Calculated properties

1. calcium fluoride (CaF2) (P4_2/mnm, No. 136): HSE06@PBE calculated electronic band gap 8.92 eV [lab value: CaF2 (Fm-3m): band gap 12.0 eV]
2. SnPI (Cm, No. 8): DFT-PBEsol calculated electronic band gap 0.41 eV
3. potassium silver bromide (KAgBr2) (P-3m1, No. 164), (10-10) slab, 3.7 Å thick film: DFT (r2SCAN) calculated electronic band gap 2.86 eV
4. MgCd4Se2Te3 (I-4m2), (100) surface, 6.7 Å film: DFT (r2SCAN) calculated electronic band gap 1.77 eV
5. ThPd intermetallic (Pnma, No. 62), (001) slab, 5.8 Å thick film: DFT (r2SCAN) calculated electronic band gap 0.00 eV
6. Ni4As3Bi (Pmm2, No. 25): revPBE calculated electronic band gap 0.00 eV
7. tantalum oxide (Ta2O5) (Cmmm, No. 65), (010) slab, 13.1 Å thick film: PBE0@PBE calculated electronic band gap 3.44 eV [lab value: bulk Ta2O5 (phase not stated): band gap 3.9 eV]
8. AuLiGa intermetallic (F-43m, No. 216), (110) slab, 19.1 Å thick film: DFT-PBEsol calculated electronic band gap 0.00 eV
9. As4S2Se2Br3Cl (Pm, No. 6): HSE06@PBE calculated electronic band gap 1.87 eV
10. In2AlGaP3As (Pmm2): hybrid DFT (HSE06) calculated electronic band gap 1.65 eV
11. hexagonal-diamond Ge (P63/mmc): hybrid DFT (HSE06) calculated electronic band gap 0.00 eV
12. MgIn3 (R-3m): DFT-PBE calculated electronic band gap 0.00 eV
13. Sb2Se3 (Pnma, No. 62): BLYP+D3 calculated electronic band gap 0.83 eV [lab value: band gap 1.2 eV (orthorhombic, 0 K, approximate)]
14. Ga3Al2InN6 (P31m): DFT (r2SCAN) calculated electronic band gap 2.56 eV
15. Ni2MnGa intermetallic (I4/mmm, No. 139): vdW-DF-C09 calculated electronic band gap 0.00 eV [lab value: Ni2MnGa (phase not stated): band gap 0 eV (metallic, no gap)]
16. cesium erbium sulfide (CsErS4) (P4/nbm, No. 125): DFT-PBEsol (remark: not the ground state) calculated electronic band gap 0.00 eV